r²SCAN predicts that TaCu2In (P4/mmm) has a mean atomic volume of 15.6 A^3/atom. N12 gives IrCuAl₂ (Cmme, orthorhombic) a mean atomic volume of 13.2 A^3/atom. mBEEF predicts that Cd₄Bi₂O (I4/mmm, tetragonal) has a mean atomic volume of 24.1 A^3/atom. PET-OMat-S (machine-learned potential) gives MoCo₂Pt (I4/mmm, tetragonal) (pressure: 5 GPa) a mean atomic volume of 12.8 A^3/atom. PBEsol predicts that RbRuO₃ (R-3m, rhombohedral) has a mean atomic volume of 15.0 A^3/atom. SevenNet-0+D3(BJ) (machine-learned potential) gives carbon disulfide (R-3m, rhombohedral) a mean atomic volume of 28.5 A^3/atom. r²SCAN predicts that Hf₃FeCu (Fmmm, orthorhombic) (remark: doubtful) has a mean atomic volume of 17.7 A^3/atom. In the lab, MgS (Fm-3m) shows a volume of 17.61 Å³/atom (diffraction). HSE06 gives magnesium sulfide (R3m, rhombohedral) a mean atomic volume of 22.7 A^3/atom. PBEsol predicts that PbCdSeTe (P2/m, monoclinic) has a mean atomic volume of 27.8 A^3/atom. PET-MAD-S 1.6 (machine-learned potential) predicts that AuAgCl₆ (P312, trigonal) (biaxial ε_∥ = +0.75%, (0001) plane) has a mean atomic volume of 23.9 A^3/atom. Experimentally, KSnAs (P63mc) has a volume of 31.13 Å³/atom (diffraction). r²SCAN predicts that KSnAs (P6₃mc, hexagonal) has a mean atomic volume of 31.7 A^3/atom. Experimentally, unstrained CuAlO2 (P63/mmc) has a volume of 9.99 Å³/atom (diffraction). AM05 gives 2H-CuAlO2 (P63/mmc) (+0.5% biaxial strain in the (10-10) plane) a mean atomic volume of 10.0 A^3/atom. r2SCAN+D3(BJ)-ATM gives 4H-GeC (P63mc) (-3% uniaxial strain along [0001]) a mean atomic volume of 11.5 A^3/atom. LDA gives Li₂MgSn (F-43m, cubic) a mean atomic volume of 18.2 A^3/atom. MACE-MPA-0 (machine-learned potential) gives In₂Ga₂GeO₈ (C2/m, monoclinic) (biaxial ε_∥ = -3%, (001) plane) a mean atomic volume of 12.5 A^3/atom. r²SCAN predicts that Mn₃Se₄ (P6₃/m, hexagonal) (ferromagnetic (0001) planes stacked antiferromagnetically) has a mean atomic volume of 22.7 A^3/atom. r2SCAN-L gives ScLi4Sn (F-43m) a mean atomic volume of 17.8 A^3/atom. SevenNet-l3i5 (machine-learned potential) predicts that Ca₃Ta₂O₃Te₄ (P6₃, hexagonal) has a mean atomic volume of 23.9 A^3/atom. PBEsol gives calcium squarate (I4₁/amd, tetragonal) (under uniaxial strain of -1.6% in the [100] direction) a mean atomic volume of 13.3 A^3/atom. rev-vdW-DF2 gives InGa₂TeSe₂ (P3m1, trigonal) (pressure: 0.5 GPa) a mean atomic volume of 27.9 A^3/atom. r²SCAN gives Sn₂TiO₄ (P4₂/mbc, tetragonal) (biaxial ε_∥ = +4.5%, (001) plane) a mean atomic volume of 16.6 A^3/atom. PBEsol gives TiPdHg₂ (P4/mmm, tetragonal) (remark: not the ground state) a mean atomic volume of 17.9 A^3/atom. PET-MAD-S 1.6 (machine-learned potential) gives Au₆Ga (R-3, rhombohedral) (pressure: 5 GPa) a mean atomic volume of 16.8 A^3/atom. AM05 gives TiRh₇ (Fm-3m, cubic) a mean atomic volume of 13.5 A^3/atom.